Computed values

Formula	Space group	Case	measured	Method	Remark	Result
Pt$_2$SSe	P$\bar{4}$m2	ε = -3% along [110], all other strain components zero	-	HSE06	-	lowest optical phonon at the zone centre (negative if imaginary) 104.0 cm⁻¹
Y3Co2Ga	P4/mmm	-	-	HSE06	-	net moment 0.25 μB/atom
InGa$_3$PSb$_3$	Amm2	-	-	PBEsol	-	bulk modulus 52 GPa
Ruddlesden-Popper Ba$_2$ZrO$_4$	I4/mmm	(001) biaxial strain, ε = -3%	unstrained Ba2ZrO4 (I4/mmm): volume = 17.16 Å³/atom (diffraction)	HSE06	-	volume 16.2 Å³/atom
MgZrRu$_4$	F$\bar{4}$3m	(001) biaxial strain, ε = +3%	-	PET-OMAD-S (machine-learned potential)	-	energy relative to the unstrained cell 11.08 meV/atom; mean in-plane stress, positive in tension 5.076 GPa
CoPtCu	Imm2	-	-	OFR2	-	net moment 0.73 μB/atom
Mg$_4$InGaAs$_2$N$_8$	Pm	-	-	PBEsol	doubtful	hole mass (harmonic mean over directions) 1.532 m_e
NaLaAuP	F$\bar{4}$3m	-	-	HSE06	-	calculated band gap 0.62 eV
LaBi2O4Br	P4/mmm	+0.8% uniaxial strain along [100]	-	HSE06	-	calculated band gap 2.03 eV
CaMgS2	Cmcm	-	-	LDA	doubtful	hole mass (harmonic mean over directions) 0.819 m_e
VNbGe4	C2/m	-	-	r2SCAN+SOC	-	volume 15.4 Å³/atom
double perovskite barium manganese tungstate	-	-	-	r²SCAN	not the ground state	volume 13.8 Å³/atom